First-principles data

| formula | space group | case | functional | remark | CBM depth below vacuum [eV] | measured |
|---|---|---|---|---|---|---|
| AlGaMgO4 | R3m | (11-20) surface, 4.8 Å film | SCAN | - | 3.60 | - |
| orthorhombic Al3N2P | #44 | (100) surface, film 5.0 angstroms in thickness | PBE | - | 4.09 | - |
| trigonal SnO2 (tin dioxide) | #154 | (0001) surface, film 6.3 angstroms in thickness | HSE06 | - | 6.07 | SnO2 (P42/mnm): electron affinity = 4.8 eV |
| BN | - | Si substituting for B in a sheet, 1 in 16 | r2SCAN+rVV10 | - | 2.50 | - |
| alpha-GeSe | Pnma | sheet, 1 layer | rSCAN | - | 3.38 | GeSe (Pnma): electron affinity = 4.27 eV (ionisation energy less the band gap) |
| Sb4Se5S | - | ultrathin sheet | PBEsol | - | 4.68 | - |
| monoclinic SnSi3CGe3 | #8 | (010) surface, film 3.8 angstroms in thickness | PBEsol | - | 4.30 | - |
| Sc3In2N5 | I4/mmm | (110) surface, 9.1 Å film | PBEsol | - | 3.41 | - |
| Sn2Ge2H | - | ultrathin sheet | PBE | - | 4.47 | - |
| tetragonal SnMg2SiN4 | #82 | (100) surface, film 4.7 angstroms in thickness | HSE06@PBE | - | 3.53 | - |
| orthorhombic AlGa2As2Sb | #44 | (100) surface, film 4.2 angstroms in thickness | PBE | - | 3.95 | - |
| orthorhombic SnSiO4 | #65 | (010) surface, film 6.4 angstroms in thickness | HSE06@PBE | - | 5.54 | - |
| monoclinic SnHfO4 | #11 | (010) surface, film 5.2 angstroms in thickness | PBEsol | - | 4.20 | - |
| corundum-type gallium(III) oxide | - | (0001) surface, film 6.7 angstroms in thickness | HSE06@PBE | - | 3.46 | Ga2O3 (β): electron affinity = 4 eV (bulk) |
| trigonal GeS2 (germanium disulfide) | #154 | (0001) surface, film 9.2 angstroms in thickness | PBE | - | 4.84 | - |
| orthorhombic Cu2SO4 (copper(I) sulfate) | #70 | ultrathin sheet, 3-layer stack | r2SCAN+D4 | - | 3.36 | - |
| orthorhombic Sb2Se3 (antimony triselenide) | #62 | ultrathin sheet, 1 monolayer | r2SCAN+D4 | - | 4.29 | Sb2Se3 (Pnma): electron affinity = 4.15 eV |
| Mo2Se2STe | - | ultrathin sheet | PBE0@PBE | doubtful | 2.85 | - |
| InGaSe2 | Pm | sheet, 2 layers | LDA | doubtful | 4.84 | - |
| orthorhombic HfGeO4 (hafnium germanate) | #65 | (100) surface, film 12.9 angstroms in thickness | PBE0@PBE | - | 5.73 | - |
| trigonal In3P2As | #156 | (11-20) surface, film 4.2 angstroms in thickness | HSE06@PBE | - | 3.33 | - |
| gamma-indium monoselenide | - | ultrathin sheet, 2-layer stack | PBE0@PBE | - | 4.08 | InSe (layered, R3m): electron affinity = 4.45 eV (few layers) |
| orthorhombic Rb2S3 (rubidium trisulfide) | #36 | (100) surface, film 7.4 angstroms in thickness | HSE06@PBE | - | 2.39 | - |
| monoclinic SiO2 (silica) | #9 | (010) surface, film 8.8 angstroms in thickness | LDA | - | 5.16 | SiO2 (amorphous): electron affinity = 0.9 eV (300 K, approximate) |
| monoclinic Si2GeN4 | #11 | (010) surface, film 5.9 angstroms in thickness | PBE+D3(BJ) | - | 4.47 | - |
| Zn2AsBr | - | sheet | LDA | doubtful | 4.20 | - |
| Cd3Hg2S4Se | R3m | (11-20) surface, 6.4 Å film | PBEsol+D3 | - | 4.08 | - |
| 1T-SnSSe | - | ultrathin sheet, 1 monolayer | LDA | doubtful | 5.93 | - |
| SnGe4Si | P3m1 | (11-20) surface, 4.1 Å film, hydrogen-capped | LDA | - | 3.27 | - |
| tetragonal STO | - | (100) surface, film 8.2 angstroms in thickness | rev-vdW-DF2 | - | 4.05 | SrTiO3 (Pm-3m): electron affinity = 3.9 eV |
| SnS | Pnma | (010) surface, 6.0 Å film | PBEsol | - | 4.27 | SnS (Pnma): electron affinity = 3.65 eV (single crystal, 300 K, XPS and IPES) |
| CaO (quicklime) | - | slab cut parallel to the (001) plane, thickness ≈ 14 Å, Mg substituted for the outermost Ca | HSE06 | - | 2.26 | - |